| Crystal | Space group | Case | Functional | Remark | Result | lab value |
|---|---|---|---|---|---|---|
| Si4C3Ge | Cm | - | PET-OMat-S (machine-learned potential) | - | volume per atom 12.8 Å3/atom | - |
| MgZn4O5 | Cm | -2% biaxial strain in the (100) plane | SevenNet-l3i5 (machine-learned potential) | - | volume per atom 12.1 Å3/atom | - |
| Ca2BiNbO6 | Amm2 | - | r²SCAN | - | conduction-band effective mass 0.81 m_0 | - |
| antimony | Pm-3m | starting from the Pm-3m structure | rev-vdW-DF2 | doubtful | DOS within ~0.4 eV of EF 0.507 states/eV per atom | - |
| manganese(II) bromide | - | 2D sheet | MACE-MPA-0 (machine-learned potential) | without LO-TO splitting | maximum zone-center phonon frequency (no LO-TO splitting) 214 cm⁻¹ | - |
| SnZn3O4 | P3m1 | - | MACE-MPA-0 (machine-learned potential) | without LO-TO splitting | maximum zone-center phonon frequency (no LO-TO splitting) 543 cm⁻¹ | - |
| Li2SbNbO6 | R3 | - | GGA-PBE | - | computed minimum direct band gap 3.111 eV | - |
| monoclinic hafnium oxide | P21/c | - | GGA-PBEsol | - | total energy with respect to the Pca21 structure -21.44 meV atom⁻¹ | - |
| GaAlNP | Cm | (001) biaxial strain, ε = +1.6% | r²SCAN | - | strain energy Es 5.146 meV atom⁻¹; average in-plane stress (tensile positive) 3.430 GPa | - |
| NiAs-type molybdenum mononitride | P63/mmc | - | r²SCAN | - | DOS within ~0.2 eV of EF 0.457 states/eV per atom; average Fermi velocity 7.111 10⁵ m/s | - |
| Ta4WVC6 | P3m1 | (0001) biaxial strain, ε = -1.2% | GGA-PBE | - | out-of-plane strain normal to (0001) 0.929 % | - |
| ordered Si0.5Sn0.5 | Pmm2 | - | r²SCAN+D3(BJ)-ATM | - | isotropic shear modulus μ (Hill approximation) 37.24 GPa; Young's modulus E in the Hill approximation 93.15 GPa; ν_VRH 0.251; estimated Vickers hardness (empirical correlation) 5.624 GPa; polycrystalline longitudinal elastic wave velocity vl 4.957 km s⁻¹; transverse acoustic velocity vT in polycrystalline form 2.859 km s⁻¹ | - |
| tin disulfide | - | 2D sheet | GGA-PBEsol | without LO-TO splitting | maximum zone-center phonon frequency (no LO-TO splitting) 357 cm⁻¹ | - |
| Pt3Zn3Sn2 | Pmm2 | uniaxial strain ε = -2.4% along [100] | PET-OMat-S (machine-learned potential) | - | volume per atom 17.8 Å3/atom | - |
| GeSi2N4 | Cc | (001) biaxial strain, ε = +1% | GFN1-xTB (tight binding) | - | strain energy Es 2.327 meV atom⁻¹; average in-plane stress (tensile positive) 3.386 GPa | - |
| SrBaF4 | P4/mmm | - | GGA-PBE | - | computed minimum direct band gap 6.548 eV | - |
| ZrSSe | P3m1 | - | revTPSS | doubtful: it includes the strain energy of another functional's geometry | ΔHf -1.49 eV atom⁻¹ | - |
| SnWTe4 | P-6m2 | - | GGA-PBEsol | - | computed bandgap energy 0.00 eV | - |
| GaAl2AsSb2 | Imm2 | P = 4.5 GPa | MACE-MPA-0 (machine-learned potential) | without LO-TO splitting | maximum zone-center phonon frequency (no LO-TO splitting) 355 cm⁻¹ | - |
| SnSSe | - | 2D sheet | HSE03 | doubtful | E_vac − E_CBM 5.65 eV | - |
| InGa3Al2P6 | P3m1 | - | GGA-PBE | - | hole effective mass (harmonic mean over directions) 0.322 m_0; isotropic shear modulus μ (Hill approximation) 45.12 GPa; Young's modulus E in the Hill approximation 112.7 GPa; elastic stiffness constant C11 142.2 GPa; elastic stiffness constant C12 44.07 GPa | - |
| ideal beta-cristobalite silica | - | - | TPSS | - | computed minimum direct band gap 5.764 eV | SiO2 (P42/mnm): optical gap 8.75 eV (single crystal, 290 K, optical absorption threshold) |
| LaBaAlTiO6 | F-43m | lattice parameters set to LaPbAlTiO6 values | GGA-PBE | - | computed minimum direct band gap 2.879 eV | - |
| P4S3Se3 | Cm | +1.2% biaxial strain in the (001) plane | RPBE+D3 | doubtful | DOS within ~0.2 eV of EF 0.113 states/eV per atom | - |